With derived from a Pourbaix diagram (r2SCAN, with tabulated energies of ions and oxides), we obtain for Chevrel-phase CuMo6S8 a maximum aqueous decomposition free energy per molybdenum atom between −0.2 and 0.2 V at pH 0 of 0.63 eV.